W₃MoO₁₂ (space group Pmm2), under biaxial strain of +0.5% in the (010) plane; r²SCAN; atomic volume: 14.1 Å³/atom
CaPdPtGe₂ (space group I4̄m2); r²SCAN; atomic volume: 18.8 Å³/atom
Ge₄Sn₄S₂Te₅Se (space group P2/m), under biaxial strain of -1.5% in the (001) plane; PET-OMAD-S (machine-learned potential); atomic volume: 25.5 Å³/atom
CrS (space group P6₃/mmc), under biaxial strain of -1.2% in the (0001) plane; LDA; atomic volume: 12.0 Å³/atom; vs experiment: unstrained CrS (P63/mmc): volume = 14.81 Å³/atom (diffraction)
RuAl₂ (space group I4/mmm); WC; atomic volume: 13.8 Å³/atom
Ni2Cu2Al3 (space group I4mm), -1.2% biaxial strain in the (001) plane; r²SCAN; atomic volume: 12.0 Å³/atom
P (space group R3̄m), uniaxial strain ∥ [0001]: +2.4%; LDA; atomic volume: 22.2 Å³/atom; vs experiment: unstrained P (Cmce): volume = 19.03 Å³/atom (293 K, diffraction)
SnPt₃S₃Se₅ (space group Pm), under biaxial strain of +1% in the (001) plane; rev-vdW-DF2; atomic volume: 21.2 Å³/atom
PbMgSSe (space group R3̄m); SevenNet-0 (machine-learned potential); atomic volume: 23.7 Å³/atom
Pb3SnS4 (space group Cmmm); r²SCAN; atomic volume: 26.2 Å³/atom
La₄PtO₈ (space group Cmmm); r²SCAN; atomic volume: 14.5 Å³/atom
CoNi₂Al₈ (space group P1̄); MACE-MPA-0 (machine-learned potential); atomic volume: 15.1 Å³/atom